Experiment gives ScRh3 (Pm-3m) a formation enthalpy of -206.8 kJ/mol (powder, direct synthesis calorimetry).
Task: estimate the OFR2 result for hexagonal ScRh3 in P6_3/mmc.
Answer: formation energy per atom -0.56 eV atom⁻¹

Q: What does MACE-MPA-0 (machine-learned potential) give for InAl3 in Cmmm?
A: The V/N is 19.0 Å^3/atom.

Task: estimate the r2SCAN result for cubic TiRu7 in Fm-3m.
Answer: lowest q = 0 optical phonon frequency ν_opt (minus sign if imaginary) 48.51 1/cm

Q: What does PBEsol give for rhombohedral Ca3Al2Te6 in R3 (under biaxial strain of -3% in the (0001) plane, other dimensions fixed) (remark: doubtful)?
A: The mean clamped-ion dielectric constant is 7.581 and the directionally averaged long-wavelength refractive index is 2.753.

Task: estimate the PBEsol+U result for tetragonal CaCdSi2N4 in I-4.
Answer: calculated bandgap 2.21 eV

Q: What does r2SCAN+SOC give for Mg4Ag3Ga in P4/mmm?
A: The D(E) averaged from about 0.2 eV below to about 0.2 eV above EF is 0.258 states/eV per atom.

Task: estimate the WC result for ReB3 in R-3m.
Answer: D(E) averaged from about 0.2 eV below to about 0.2 eV above EF 0.344 states/eV per atom

Q: What does PBEsol give for rhombohedral RbK4AuSb2 in R-3m?
A: The bulk elastic modulus is 17 GPa.